Simulation summary

Formula & Space group & Theory & Remark & V/N [Å^3/atom] & lab value \\
\hline
chalcopyrite magnesium germanium phosphide & - & PBEsol & - & 22.0 & - \\
SnPb2O3 & No. 11 & rev-vdW-DF2 & - & 19.7 & - \\
AlGaO3 & No. 160 & LDA & doubtful: it relaxed to a cell whose proportions differ from the given one's by over 8% & 9.6 & - \\
Ca2BaNSb & No. 123 & MACE-MPA-0+D3(BJ) (machine-learned potential) & - & 25.8 & - \\
tetragonal thallium monoselenide & No. 140 & MACE-MPA-0 (machine-learned potential) & - & 31.1 & volume = 28.02 Å³/atom (diffraction) \\
FeB-type NiY & - & MACE-MPA-0 (machine-learned potential) & - & 20.3 & volume = 20.34 Å³/atom (diffraction) \\
Ge2SbAuTe5 & No. 156 & SevenNet-0 (machine-learned potential) & - & 28.7 & - \\
Ge2SeTe & No. 26 & rev-vdW-DF2 & - & 26.0 & - \\
WNb & No. 67 & MACE-MPA-0 (machine-learned potential) & - & 17.1 & - \\
Hg3AuS2 & No. 51 & LDA & - & 20.9 & - \\
AlGaIn2O6 & No. 8 & MACE-MPA-0 (machine-learned potential) & - & 12.5 & - \\
BaCoO2 & P3121 & LDA & - & 15.1 & volume = 16.62 Å³/atom (diffraction) \\
ZnMgCl4 & No. 12 & LDA & - & 20.5 & - \\
Ag2Na3Cl5 & No. 71 & r²SCAN & - & 21.7 & - \\
MgNaAs & No. 129 & PET-OMAD-S (machine-learned potential) & - & 22.8 & volume = 23.26 Å³/atom (diffraction) \\
indium monosulfide (InS) & No. 187 & PET-OMAD-S+D3(BJ) (machine-learned potential) & - & 24.5 & InS (Pnnm): volume = 23.29 Å³/atom (diffraction) \\
Pb2SeTe & No. 166 & LDA & - & 29.8 & - \\
In3Ga2N5 & Cm & PBEsol & - & 13.7 & - \\
SnZrSr2O6 & No. 87 & MACE-MPA-0 (machine-learned potential) & - & 14.0 & - \\
SiC & R-3m & PBE & - & 11.1 & SiC (24-layer polytype, R3m): volume = 10.37 Å³/atom (diffraction) \\
Hf5CP3N & No. 8 & PBE & - & 15.9 & - \\
GaAlSbAs & R3m & PBEsol & - & 25.7 & - \\
Sc3SN2 & No. 71 & PBEsol & - & 13.1 & - \\
Mg2KCsF6 & No. 225 & PBE+D3 & - & 14.3 & - \\